With DFT-PBEsol, we obtain for GaAl2BN4 (space group I-42m) a formation energy per atom of -1.11 eV atom⁻¹.
With DFT-PBEsol, we obtain for Ti3Ag2Ga (space group P4/mmm) a formation energy per atom of -0.17 eV atom⁻¹.
With hybrid DFT (HSE06), we obtain for TiNb2Pt (space group P42/mmc) (remark: doubtful: it includes the strain energy of another functional's geometry) a formation energy per atom of -0.61 eV atom⁻¹.
Calculations on MgCdZn2Se3S (space group Cm) with WC (remark: doubtful: it includes the strain energy of another functional's geometry) yield a formation energy per atom of -0.80 eV atom⁻¹.
Calculations on Ga2STe2 (space group Cc) with DFT-PBEsol yield a formation energy per atom of -0.39 eV atom⁻¹.
With OFR2, we obtain for Ti2V2CN3 (space group Imm2) (remark: doubtful: it includes the strain energy of another functional's geometry) a formation energy per atom of -1.42 eV atom⁻¹.
Calculations on MgIr2In (space group P4/mmm) with rMS-RPBEl yield a formation energy per atom of -0.17 eV atom⁻¹.
With vdW-DF-C09, we obtain for Cu3VSe3Te (space group R3m) a formation energy per atom of -0.26 eV atom⁻¹.
Calculations on HfSn2SSe5 (space group P3m1) with HSE06+D3(BJ) (remark: doubtful: it includes the strain energy of another functional's geometry) yield a formation energy per atom of -0.85 eV atom⁻¹.
With r2SCAN+D4, we obtain for K2HgSiS4 (space group I-42m) (remark: doubtful: it includes the strain energy of another functional's geometry) a formation energy per atom of -0.91 eV atom⁻¹.
With DFT (r2SCAN), we obtain for Fr2NaScBr2Cl4 (space group I4/mmm) a formation energy per atom of -2.29 eV atom⁻¹.
With DFT (LDA), we obtain for ordered K2S0.5Te0.5 (space group R-3m) (remark: doubtful: it includes the strain energy of another functional's geometry) a formation energy per atom of -1.08 eV atom⁻¹.
Calculations on IrPt5 (space group C2/m) with BEEF-vdW yield a formation energy per atom of 0.04 eV atom⁻¹.
Experimentally, LiSi (I41/a) has a formation enthalpy of -36.61 kJ/mol (powder, 298 K). Calculations on LiSi (space group P3m1) with rev-vdW-DF2 yield a formation energy per atom of -0.10 eV atom⁻¹.
Calculations on Ca2ZnNAs (space group P21/m) with PBEsol+D3(BJ) (remark: doubtful: it includes the strain energy of another functional's geometry) yield a formation energy per atom of -0.99 eV atom⁻¹.
Calculations on Pt7Au (space group Fm-3m) with WC yield a formation energy per atom of 0.03 eV atom⁻¹.
When Ag2CdSnS4 (phase not stated) is measured, the formation enthalpy is -0.4966 eV/atom (298 K). With MS0, we obtain for Ag2CdSnS4 (space group I-42m) a formation energy per atom of -0.35 eV atom⁻¹.
Calculations on FrLuSe2 (space group R-3m) with SCAN+rVV10 yield a formation energy per atom of -1.86 eV atom⁻¹.
With DFT (r2SCAN), we obtain for As4Te3 (space group R-3m) a formation energy per atom of 0.06 eV atom⁻¹.
With DFT (r2SCAN), we obtain for TaTi2C2N (space group P3m1) a formation energy per atom of -1.20 eV atom⁻¹.
Calculations on TiVIr2O8 (space group Immm) with DFT (LDA) (remark: doubtful: it includes the strain energy of another functional's geometry) yield a formation energy per atom of -2.18 eV atom⁻¹.
With DFT (r2SCAN), we obtain for CaCu2Zn3 (space group P6/mmm) a formation energy per atom of -0.23 eV atom⁻¹.
Calculations on InGaPSb (space group R3m) with SG4 yield a formation energy per atom of -0.05 eV atom⁻¹.
With DFT (r2SCAN), we obtain for HfNi2P2 (space group P-3m1) a formation energy per atom of -0.94 eV atom⁻¹.